1. W$_{2}$MoS$_{5}$Se, sheet: PBE calculated minimum vertical band gap 1.698 eV
2. ordered Ge$_{0.75}$Si$_{0.25}$ (space group P$\bar{3}$m1), +1.6% [0001] uniaxial strain: HSE06 calculated minimum vertical band gap 0.901 eV
3. ZrSe$_{2}$ (space group P$\bar{3}$m1): rev-vdW-DF2 calculated minimum vertical band gap 1.067 eV; vs experimental value: smallest direct gap = 1.61 eV
4. InGaZnO$_{4}$ (space group R3m): HSEsol calculated minimum vertical band gap 2.684 eV; vs experimental value: InGaZnO4 (R-3m): band gap = 3.5 eV (single crystal)
5. Cs$_{2}$LiInCl$_{6}$ (space group Fm$\bar{3}$m), pressure: 1.5 GPa: HSE03 calculated minimum vertical band gap 3.964 eV
6. Pb$_{3}$STe$_{2}$ (space group I4/mmm), +0.8% equibiaxial strain in (001): r²SCAN calculated minimum vertical band gap 0.643 eV
7. ordered In$_{0.5}$Ga$_{0.5}$N (space group Pmc2$_{1}$): HSE06@PBE calculated minimum vertical band gap 1.578 eV; vs experimental value: In0.5Ga0.5N (alloy, wurtzite, P63mc): band gap = 1.75 eV (film, 295 K, optical absorption)
8. LiBeAs (space group P4/nmm): PBE0@PBE calculated minimum vertical band gap 2.615 eV
9. ordered CdS$_{0.5}$Se$_{0.5}$ (space group P$\bar{4}$m2): PBE+rVV10L calculated minimum vertical band gap 0.653 eV
10. RbAsF$_{6}$ (space group R$\bar{3}$): r²SCAN+rVV10 calculated minimum vertical band gap 6.516 eV
11. ScGaAl$_{2}$N$_{4}$ (space group P3m1): PBEsol calculated minimum vertical band gap 2.929 eV
12. ordered InCl$_{0.5}$Br$_{0.5}$ (space group P4/mmm): HSE06@PBE calculated minimum vertical band gap 1.700 eV